According to GGA-PBEsol, bcc Mo (+0.8% (001) biaxial strain) has a calculated bandgap of 0.00 eV. Experiment gives unstrained Mo (Im-3m) a band gap of 0 eV (a metal, no gap).

At the GGA-PBEsol level, tetragonal NiAgRu2 (I4/mmm) shows a C13 of 196.1 GPa, a C33 of 293.5 GPa, a C44 of 115.2 GPa, a direction-averaged ωp of 6.162 eV, an in-plane Drude plasma frequency of 6.863 eV and an unscreened plasma frequency along c of 4.441 eV.